Calculated properties

Compound  Symmetry  Case  Method  Remark  Result  experiment
Re2S3Se  -  isolated sheet  WC  -  density of states N(E) averaged over approximately EF ± 0.2 eV 0.249 states/eV per atom  -
orthorhombic PtSi  Pnma  +3% biaxial strain in the (100) plane  PET-OMat-S (machine-learned potential)  -  volume per atom 16 Å³ per atom  unstrained PtSi (Pnma): volume = 14.95 Å³/atom (diffraction)
InGa4P5  I-4m2  -  DFT-PBEsol  -  volume per atom 21 Å³ per atom  -
Cu3PTe4  I-42m  -2% biaxial strain in the (100) plane  WC  -  density of states N(E) averaged over approximately EF ± 0.2 eV 0.234 states/eV per atom  -
PtPdTe4  P2/m  -  DFT-PBEsol  -  unit cell dimension a 5.109 angstrom; lattice parameter b 4.041 angstrom; unit cell dimension c 6.999 angstrom; crystal density 9.328 g/cm3; average nearest-neighbor distance ⟨dNN⟩ 2.688 angstrom; lattice angle β of the conventional cell 90.23 °  -
GeSi3C4  R3m  -  DFT-PBEsol  -  volume per atom 11 Å³ per atom  -
AgVTe2  R-3m  -  RPBE  not the ground state  magnetization M 0.5 Bohr magnetons per atom  -
InGaSe2  -  isolated sheet, +1.5% biaxial strain in its plane  DFT-r2SCAN  -  direction-averaged hole mass mh (harmonic mean) 2.550 m₀; strain energy 4.220 meV/atom; average in-plane stress σ2D (+ tensile, − compressive) 1.267 N/m  -
LaLuH6  R-3m  -  DFT-PBE  doubtful  density of states N(E) averaged over approximately EF ± 0.2 eV 0.029 states/eV per atom  -
AlB2As3  P3m1  -  PBE+D3(BJ)  -  crystal density 4.695 g/cm3; average nearest-neighbor distance ⟨dNN⟩ 2.154 angstrom; unit cell dimension a 3.351 angstrom; unit cell dimension c 19.88 angstrom; As-site bond length averaged over the 3 nearest neighbours 2.172 angstrom  -
GaPO4  I-4  -  DFT-PBEsol  -  theoretical min. direct gap 5.054 eV  GaPO4 (P3121): band gap = 7.1 eV
CuPt-type InGaAs2  -  -  CHGNet 0.3.0 (machine-learned potential)  -  volume per atom 27 Å³ per atom  -
β-Mg2Si  -  -  DFT-PBE  -  volume per atom 21 Å³ per atom  volume = 21.22 Å³/atom (diffraction)
ScInGa2S6  P-3m1  -  DFT-PBEsol  -  volume per atom 21 Å³ per atom  -
NiB  P6_3/mmc  +3% biaxial strain in the (0001) plane  DFT-PBE  -  density of states N(E) averaged over approximately EF ± 0.2 eV 0.579 states/eV per atom; mean Fermi speed 3.575 10⁵ m/s; strain energy 12.17 meV/atom; average in-plane stress (σxx + σyy)/2 (tensile > 0) 7.690 GPa  -
MnVSb2  P-3m1  -  SevenNet-0 (machine-learned potential)  without LO-TO splitting  ω_max(Γ) 226 cm^-1  -